Computed values

Within DFT-HSE06, Cs₂Li₄Br₅Cl [I4̄2m, No. 121] (1 GPa) is found to have a volume of 28 Å³ per atom.

ordered Cd₀.₂₅Zn₀.₇₅S₀.₇₅Se₀.₂₅ [R3m, No. 160] was studied in DFT-HSE06, where its volume equals 22 Å³ per atom.

ordered CaTe₀.₂Se₀.₈ [Immm, No. 71] was studied in rev-vdW-DF2, where its volume equals 27 Å³ per atom.

CoCuSn2 [P-3m1] was studied in SOGGA, where its volume equals 17 Å³ per atom.

Within DFT (LDA), PbO₂ (lead oxide) [Pnnm, No. 58] is found to have a volume of 14 Å³ per atom. Experiment gives PbO2 (P42/mnm) a volume of 13.88 Å³/atom (diffraction).

Within DFT-PBEsol, CsRbTe [F-43m] is found to have a volume of 54 Å³ per atom.

Within DFT-r2SCAN, PtPdSi₄ (platinum palladium silicide) [P4/mmm, No. 123] (10 GPa) is found to have a volume of 15 Å³ per atom.

Pt [Fm-3m] was studied in SOGGA, where its volume equals 15 Å³ per atom. When it is measured, the volume is 15.09 Å³/atom (diffraction).